We ran DFT-PBEsol on Zn<sub>2</sub>CdS<sub>2</sub>Se in Imm2, orthorhombic and found that its hole mass (harmonic mean over directions) is 0.285 m_e.
We ran DFT-PBEsol on NaH<sub>2</sub>As<sub>3</sub>O<sub>9</sub> in P-1, triclinic and found that its volume is 11.7 Å³ per atom. As measured, it has a volume of 11.56 Å³/atom (diffraction).
We ran rVV10 on B<sub>2</sub>NAs in Imm2, orthorhombic and found that its density is 3.292 g/cm³, its mean distance to the nearest neighbour is 1.622 Å, its lattice constant a is 2.855 Å, its lattice constant b is 27.54 Å, its lattice constant c is 5.675 Å and its mean distance from the As site to its 3 nearest neighbours is 1.923 Å.
We ran DFT (r2SCAN) on LaBO3 in Pnma (remark: without LO-TO splitting) and found that its top optical phonon is 1378 cm⁻¹.
We ran DFT (r2SCAN) on corundum-type Ta<sub>2</sub>Mg<sub>4</sub>O<sub>9</sub> and found that its mean electron mass is 1.27 electron masses.
We ran DFT (r2SCAN) on Ta<sub>2</sub>SrBa<sub>3</sub>O<sub>9</sub> in P6<sub>3</sub>/mmc, hexagonal (-1.6% (10-10) biaxial strain) and found that its hole mass (harmonic mean over directions) is 2.649 m_e.
When TaMo2N3 in P-3m1 is calculated with DFT-PBEsol, the density of states within about 0.4 eV of the Fermi level is 0.416 states/eV per atom.
We ran DFT-PBEsol on a 2D form of TiSe<sub>2</sub> and found that its density of states within about 0.2 eV of the Fermi level is 0.308 states/eV per atom.
When TaSnS2Se2 in P3m1 is calculated with PBE+D3(BJ), the density is 6.714 g/cm³, the mean distance to the nearest neighbour is 2.583 Å, the lattice constant a is 3.499 Å, the lattice constant c is 12.17 Å and the mean distance from the Sn site to its 6 nearest neighbours is 2.649 Å.
We ran PBE+D3 on rock-salt KF and found that its computed band gap is 6.03 eV. As measured, it has a band gap of 11.0 eV (rock-salt, approximate).
When Ba<sub>2</sub>OI<sub>2</sub> in Cmmm, orthorhombic (uniaxial strain ∥ [010]: +1%) is calculated with GLLB-SC, the computed band gap is 4.99 eV.
When body-centered cubic Nb is calculated with DFT-PBEsol, the volume is 17.5 Å³ per atom. In experiments on Nb (Im-3m), the volume is 17.98 Å³/atom (diffraction).
When Al<sub>3</sub>AuLa in I4mm, tetragonal (at p = 6 GPa) is calculated with DFT-PBEsol, the lowest optical phonon at the zone centre (negative if imaginary) is 90.29 cm⁻¹.
We ran PET-MAD-S 1.6 (machine-learned potential) on AlGaAsSb in R3m, rhombohedral and found that its volume is 25.8 Å³ per atom.
We ran PET-MAD-S 1.6 (machine-learned potential) on AlZr<sub>6</sub>SiC<sub>4</sub> in P-6m2, hexagonal (remark: without LO-TO splitting) and found that its top optical phonon is 618 cm⁻¹.
We ran rVV10 on Bi<sub>3</sub>Al<sub>2</sub>In in P3m1, trigonal and found that its density of states within about 0.2 eV of the Fermi level is 0.546 states/eV per atom.
We ran DFT (r2SCAN) on paraelectric NbLiO<sub>3</sub> and found that its energy relative to the C2/c structure is -23.88 meV/atom.
We ran MACE-MPA-0+D3(BJ) (machine-learned potential) on NbCuO<sub>3</sub> in Cc, monoclinic and found that its lowest optical phonon at the zone centre (negative if imaginary) is 58.77 cm⁻¹.
We ran PBE+D3 on AlPS2Te2 in C2 (+3% biaxial strain in the (001) plane, other dimensions held) and found that its computed smallest direct gap is 0.803 eV.
When AlCdCa in P-62m, hexagonal is calculated with MACE-MPA-0 (machine-learned potential), the elastic constant C44 is 36.16 GPa.
We ran DFT-PBE on NiCo<sub>3</sub>Fe<sub>4</sub> in Im-3m, cubic and found that its density of states within about 0.4 eV of the Fermi level is 0.939 states/eV per atom, its spin polarisation near the Fermi level is -67.29 % and its largest spin moment on one atom is 2.774 μB.
We ran HSEsol on a sheet of Bi2SeTe2 (remark: doubtful) and found that its electron affinity is 4.81 eV.
When WZrRb<sub>2</sub>Cl<sub>6</sub> in P-3m1, trigonal is calculated with optB88-vdW, the energy of formation is -1.61 eV per atom.
When CaSrSn2O6 in P4/mmm (at 6 GPa) is calculated with TPSS, the mean electron mass is 0.24 electron masses.
We ran CHGNet 0.3.0 (machine-learned potential) on CsCl-type ZnY (remark: without LO-TO splitting) and found that its top optical phonon is 100 cm⁻¹.
We ran DFT (LDA) on In2SeS in P-6m2 and found that its computed band gap is 0.33 eV.
When SnSe2 in I-42d is calculated with WC (remark: doubtful: it relaxed to a cell whose proportions differ from the given one's by over 8%), the computed smallest direct gap is 0.748 eV. In experiments on SnSe2 (CdI2 type, P-3m1), the smallest direct gap is 1.62 eV (single crystal, 300 K, forbidden direct transitions, optical absorption edge).
We ran DFT (r2SCAN) on W<sub>2</sub>Ta in Fmmm, orthorhombic and found that its density of states within about 0.2 eV of the Fermi level is 0.453 states/eV per atom and its mean Fermi velocity is 7.469 10⁵ m/s.
When In<sub>3</sub>ScFe<sub>2</sub>S<sub>8</sub> in R-3m, rhombohedral is calculated with DFT-PBE, the lattice constant a is 7.551 Å, the lattice constant c is 18.25 Å, the density is 4.187 g/cm³, the mean distance to the nearest neighbour is 2.416 Å, the shortest distance from S to its first shell of neighbours is 2.326 Å and the longest distance from S to its first shell of neighbours is 2.664 Å.
When GeSi<sub>5</sub> in Pm, monoclinic (shear strain of +1.2% between the [010] and [001] directions) is calculated with DFT-PBEsol, the hole mass (harmonic mean over directions) is 0.201 m_e, the energy relative to the unstrained cell is 0.520 meV/atom and the shear stress is 0.652 GPa.
We ran RPBE on Al<sub>6</sub>NbTa in P4/mmm, tetragonal (remark: doubtful: it includes the strain energy of another functional's geometry) and found that its energy of formation is -0.20 eV per atom.
We ran DFT-PBE on FeAuOTe in Cmme, orthorhombic (-2.25% (001) biaxial strain) and found that its volume is 18.7 Å³ per atom.